Compound; Space group; System; expt.; Method; Remark; Result
Ca₃Pt₄Ga₄; I-42m, no. 121; -; -; r²SCAN; -; "unit-cell parameter a 7.701 Å; unit cell dimension c 7.697 Å"
Cr₂AgS₄; C2/m, no. 12; -; -; HSE12; -; largest on-site spin moment 2.886 μB
SrCaSi4; P-3m1; (11-20) surface, 3.9 Å film; -; PBEsol; doubtful; density of states N(E) averaged over approximately E_F ± 0.2 eV 0.331 states/eV per atom
Y₃Sn₇ (100) surface; Cmmm, no. 65; 8.7 Å thick; -; r²SCAN+SOC; -; electron work function 3.93 eV
dicobalt diphosphate (110) surface; C2/m, no. 12; 10.0 Å thick; -; HSE06; -; surface energy σ 0.35 J/m²
beta′-molybdic anhydride; -; indium replacing molybdenum (site 1 of 2), 1 out of 8; undoped MoO3 (Pnma): band gap = 2.8 eV (powder, diffuse reflectance); AM05; -; "calculated maximum gap around the Fermi energy 0.984 eV; calculated electronic gap between occupied and empty levels 0.000 eV"
Pd2Au8Ag; -; (110) film, about 8 Å thick (on the ordered crystal's own axes), with Ni for the outermost Au; -; r²SCAN; -; magnetic moment per atom 0.09 μB/atom
neptunium(III) chloride (0001) surface; P6₃/m, no. 176; 10.5 Å thick; -; PBEsol; doubtful; calculated band gap 0.16 eV
Co₃CuS₈; R-3, no. 148; selenium replacing sulfur (next to 3 Co and 1 S), 1 out of 16; -; r²SCAN; -; density of states N(E) averaged over approximately E_F ± 0.4 eV 0.550 states/eV per atom
D019 WIr₃; -; cobalt replacing iridium, 1 out of 18; -; PBEsol; -; density of states N(E) averaged over approximately E_F ± 0.4 eV 0.584 states/eV per atom
Ni8Sb; I4/mmm; (110) surface, 10.6 Å film; -; GAM; -; "density of states N(E) averaged over approximately E_F ± 0.2 eV 1.546 states/eV per atom; degree of spin polarisation around E_F -66.83 %; largest on-site spin moment 0.468 μB"
RuPtAl₄; R-3m, no. 166; neutral ruthenium antisite on the aluminum site (10-fold site), 24-atom cell, μ_i = μ_i(pure element); -; PBEsol; -; energy of formation 1.77 eV
TiPdTe₄; P-3m1, no. 164; cobalt replacing palladium, 1 out of 4; -; r²SCAN; -; density of states N(E) averaged over approximately E_F ± 0.4 eV 0.473 states/eV per atom
Co₃PtNi₃ (0001) surface; P6₃/m, no. 176; 8.2 Å thick; -; MACE-MPA-0 (machine-learned potential); -; surface energy σ 1.96 J/m²
scandium orthoaluminate perovskite; Pnma, no. 62; manganese replacing aluminum, 1 out of 8; -; PBEsol; -; substitution energy 4.09 eV
Zr₂Pd₉Zn; P4/mmm, no. 123; -; -; PBEsol; -; density of states N(E) averaged over approximately E_F ± 0.4 eV 0.534 states/eV per atom
TlOCl; Pmmn; sheet, 3 layers; -; r²SCAN+rVV10; -; calculated minimum direct band gap 1.519 eV
Mn₅Ge₃; Im-3m, no. 229; -; Mn5Ge3 (hexagonal D8_8 (Mn5Si3 type), P63/mcm): ordered moment = 2.82 μB (single crystal, for Mn, 2 K, isothermal dc magnetization); optB86b-vdW+SOC; -; "density of states N(E) averaged over approximately E_F ± 0.4 eV 0.996 states/eV per atom; largest on-site spin moment 2.095 μB; highest atom-resolved orbital moment m_L in absolute value 0.024 μB"
SrCuBiS₃; P2₁/m, no. 11; -; -; r²SCAN; -; ΔH_f -1.06 eV per atom
ZrSn₄S₁₀; C2/m, no. 12; sheet, layer number N = 1; -; HSE06+D3(BJ); -; calculated band gap 1.85 eV
Sr₂Cd₂P₃; C2/m, no. 12; -; -; r²SCAN; -; calculated band gap 0.68 eV
CdAs2; P21/c; -; CdAs2 (I4122): band gap = 1.0 eV (298 K); HSEsol; -; calculated band gap 0.57 eV
MgScSe₂; P-3m1, no. 164; nitrogen replacing selenium (next to 3 Mg and 3 Sc), 1 out of 18; -; rMS-RPBEl; -; substitution energy 0.78 eV
NbMn₂; P6₃/mmc, no. 194; neutral manganese vacancy defect (site 2 of 2), 36-atom host supercell, Nb-rich regime; -; PBEsol; -; energy of formation 2.27 eV